Calculations on Ir2CuAl (P4/mmm) with r²SCAN (remark: without LO-TO splitting) yield a maximum zone-center phonon frequency (no LO-TO splitting) of 320 cm^-1. Calculations on Na2FeRuO6 (R-3) with LDA yield a density of states N(E) averaged over approximately EF ± 0.2 eV of 0.613 states/eV per atom, a DOS spin polarization near EF of 3.51 % and a max. atomic spin moment ms of 2.143 μB. Calculations on Ni₂CuIn₂ (P3m1) with r²SCAN (remark: doubtful: it includes the strain energy of another functional's geometry) yield a ΔEf of -0.1 eV atom⁻¹. With GGA-PBEsol, we obtain for V₄CoNi₃Si₄ (Pmm2) (external pressure of 4 GPa) a density of states N(E) averaged over approximately EF ± 0.4 eV of 0.646 states/eV per atom. Calculations on Rb₂GeClBr₃ (Immm) (in the Cs₂GeClBr₃ lattice) with r²SCAN yield a mean nearest-neighbour distance of 3.003 Å and an avg. NN distance at the Rb site (9 neighbors) of 3.747 Å. With r²SCAN, we obtain for rutile hafnium oxide (P4₂/mnm) an atomic volume of 12 Å³/atom. When HfO2 (P21/c) is measured, the volume is 11.53 Å³/atom (diffraction). Calculations on K2NiF4-type La₂NiO₄ ([100], [001] shear strain component = +3.6%) with r²SCAN (remark: not the ground state) yield a calculated band gap of 0.0 eV. Experimentally, unstrained La2NiO4 (K2NiF4 type, I4/mmm) has a band gap of 4.0 eV. Calculations on Y₃ScO₆ (R3̄) with HSE06+BSE yield a RI at 589 nm (incl. excitons) of 2.060. Calculations on red lead (Pbam) (external pressure of 6 GPa) with SevenNet-l3i5 (machine-learned potential) yield an atomic volume of 16 Å³/atom. Experiment gives Pb3O4 (P42/mbc) at ambient pressure a volume of 18.20 Å³/atom (293 K, diffraction). With GGA-PBEsol, we obtain for LaY₃Si₄ (Cm) (Cm site ordering, fraction of unlike pairs = 44%) an atomic volume of 22 Å³/atom. With MACE-MPA-0 (machine-learned potential), we obtain for Mn₄Hg₂SeTe₅ (Cm) an atomic volume of 33 Å³/atom. With HSE06+BSE, we obtain for CaIrO3-type alumina (Cmcm) (external pressure of 4.5 GPa) a RI at 589 nm (incl. excitons) of 1.844. When Al2O3 (phase not stated) at ambient pressure is measured, the refractive index is 1.76 (at 500 nm, bulk).